First-principles data

trigonal F6LaPr (P321); r2SCAN+rVV10; V/N: 13 Å3/atom
monoclinic ordered In0.2Al0.8N (P21); r²SCAN; ΔHf: -1.3 eV/atom
trigonal STe (P3221); HSE06; computed band-gap energy: 1.2 eV
orthorhombic BaBeGeO4 (Pna21); r²SCAN; magnetic moment: 0.0 μ_B/atom
HgCd3Ta4O14 (C2/m); HSE06; ΔHf: -2.2 eV/atom
rhombohedral O25P6Si2Sn3 (0001) (R-3); r²SCAN (remark: may be polar); surface energy per unit area: 1.1 J/m^2
orthorhombic Cu3VSe4 (copper vanadium selenide) (Pmn21), (110)-oriented surface; r²SCAN; ionisation energy: 5.3 eV
neodymium indium oxide perovskite; HSE06 (remark: 4f levels left out); computed band-gap energy: 4.2 eV; vs experimental value: optical gap = 4.13 eV (powder, diffuse reflectance)